{"formula": "trigonal K2PdS", "sg": "P3121", "xc": "HSE06", "calculated least direct gap [eV]": 1.91, "calculated band gap with spin-orbit coupling [eV]": 1.62, "density [g/cm³]": 3.32, "energy above competing phases [meV/atom]": 178}
{"formula": "tetragonal TiSbTe (100)", "sg": "P4/nmm", "xc": "r2SCAN", "work function [eV]": 4.72}
{"formula": "triclinic BaSbF7", "sg": "P-1", "xc": "r2SCAN", "net magnetic moment [μB/atom]": 0.00}
{"formula": "hexagonal indium", "sg": "P-6m2", "xc": "r2SCAN+rVV10", "volume [Å³/atom]": 27.4, "experiment": "In (I4/mmm): volume 25.49 Å³/atom (diffraction)"}
{"formula": "monoclinic La3Ta3N8", "sg": "Pc", "xc": "r2SCAN", "energy above competing phases [meV/atom]": -54}
{"formula": "cubic Na3B3C20", "sg": "Pm-3n", "xc": "r2SCAN", "density [g/cm³]": 3.36, "energy above competing phases [meV/atom]": 377, "cohesive energy [eV/atom]": 6.43}
{"formula": "orthorhombic HfTeO4", "sg": "Pna21", "xc": "r2SCAN", "formation energy [eV/atom]": -2.30}
{"formula": "monoclinic SrIr3O6", "sg": "C2/m", "xc": "r2SCAN", "remark": "the magnetic order is undecided", "largest atomic moment [μB]": 0.16, "magnetisation [T]": 0.08, "size of the spin polarisation at Fermi level [%]": 69, "lead of parallel spins over the best other order [meV per magnetic atom]": 0.0}